potassium tetrabromopalladate(II) [P4/mmm] | PET-OMAD-S (machine-learned potential) | average volume per atom 33.1 Å3/atom; vs observed: volume = 33.79 Å³/atom (diffraction)
RhCu [Pmmn] | WC (remark: doubtful: it includes the strain energy of another functional's geometry) | ΔHf 0.07 eV/atom